With DFT-PBE, we obtain for rhombohedral Sn2ZnCdO6 [R3] an enthalpy of formation of -1.46 eV atom⁻¹. Measurements on Ni (Fm-3m) find an ordered moment of 0.6 μB (for Ni, reduced to saturation at 0 K). With DFT-r2SCAN, we obtain for Ni (spins ferromagnetic) a density of electronic states g(E) within roughly 0.4 eV on either side of the Fermi level of 1.210 states/eV per atom, a near-E_F spin polarization of -75.93 % and a largest single-site spin moment (m_max) of 0.742 μB. With DFT-PBE, we obtain for MnFe2CoGe2 [P3m1] a magnetic moment per atom of 0.68 μ_B/atom. Calculations on hexagonal In2SrAs2 [P63/mmc] (-3.6% uniaxial strain along [11-20]) with DFT (LDA) yield a frequency of the lowest Γ-point optical mode (negative values denote imaginary frequencies) of 30.58 1/cm.